Simulation summary

monoclinic wolframite-type CuWO4(001) slab, 10.0 Å film by PBEsol (remark: not the ground state) -> net magnetic moment μ 0.16 μ_B/atom
Zn2GeTe4 in I-42m, #121 by HSE06 -> formation energy -0.37 eV per atom
Au2Zn2Al, (010)-oriented slab, about 14 Å thick (on the ordered crystal's own axes), with Ni for the outermost Au by WC (remark: doubtful: the cells may differ in a second way, such as a distortion that only some of them made, so their differences needn't come from the stated change) -> work function φ 4.44 eV
LaYSc6 in P-6m2, #187, neutral La on the Sc site (LaSc) (site 2 of 2), 24-atom cell by r2SCAN+SOC -> density of states within about 0.4 eV of the Fermi energy 1.540 states/eV per atom
Zr3Pt3Al2Ga in Amm2 by optB88-vdW -> computed energy band gap 0.00 eV
FeZn2(001) slab in Cmcm, #63, 4.2 Å film by SevenNet-l3i5 (machine-learned potential) -> surface formation energy 1.14 J m-2
Pd5Au2Te(100) slab in I4/mmm, #139, 4.1 Å film by r2SCAN -> density of states within about 0.2 eV of the Fermi energy 0.728 states/eV per atom
RbSnBi in P63mc, Al substituting for Sn, 1 in 8 by mBEEF (remark: doubtful: the moment doesn't fit the electron count, so bands are partly filled on this k-mesh) -> cell spin magnetic moment 0.779 μ_B, maximum local spin moment 0.082 μ_B
ZrTiFe2 in P4/mmm by r2SCAN -> formation energy -0.07 eV per atom
ScSnTe in P4/nmm, #129 by r2SCAN+SOC -> formation energy -0.87 eV per atom
scheelite CaWO4 by MACE-MPA-0 (machine-learned potential) -> volume per atom 13.7 Å³ per atom; vs expt.: volume = 13.03 Å³/atom (diffraction)
W5As4, (110)-oriented slab, about 14 Å thick by rev-vdW-DF2 -> work function φ 4.29 eV
Pd5CuAs in P4/mmm, neutral Cu-on-Pd antisite (12-fold site), 28-atom cell, from the pure elements by r2SCAN -> formation energy 0.04 eV
ramsdellite TiO2 in Pnma, Se substituting for O (site 1 of 2), 1 in 16 by HSE06 -> computed widest gap in the density of states around E_F 2.521 eV, computed gap between the highest occupied and lowest unoccupied levels 2.521 eV; vs expt.: undoped TiO2 (anatase, I41/amd): band gap = 3.21 eV
K3PdH5 in P4/mbm, #127, K-site Ba (BaK) (10-fold site), 1 in 12 by mTASK -> cell spin magnetic moment 1 μ_B, maximum local spin moment 0.082 μ_B
Ni2VPO7 in Cm, #8, Ni-site Cr (Cr_Ni), 1 in 6 by HSE06 (remark: doubtful: two programs disagree under PBEsol) -> maximum local spin moment 2.558 μ_B